rock-salt rubidium iodide (space group No. 225) by PET-OMAD, harmonic, on a structure that the potential relaxed and DFT didn't -> ν_TO(Γ) 68.6 cm-1 [measured: zone-centre TO phonon 77.5 cm⁻¹ (NaCl type, infrared absorption)]
niobium triselenide (NbSe₃) (space group No. 11) by LAK -> isotropic shear modulus 18.2 GPa, E_iso 46.1 GPa, isotropic Poisson ratio ν 0.264, elastic stiffness constant C11 38.1 GPa, elastic stiffness constant C12 13.6 GPa, elastic stiffness constant C13 17.9 GPa [measured: Young's modulus 250 GPa (298 K, along chain axis, vibrating reed)]
cubic magnesium silicide by r2SCAN+D4 -> formation enthalpy -0.2 eV/atom [measured: formation enthalpy -67 kJ/mol]
bismuth selenoiodide (BiSeI) (space group No. 62), geometry from r2SCAN plus rVV10 nonlocal correlation by DD-RSH-CAM with spin-orbit coupling -> calculated E_g 1.6 eV [measured: band gap 1.29 eV (powder, diffuse reflectance)]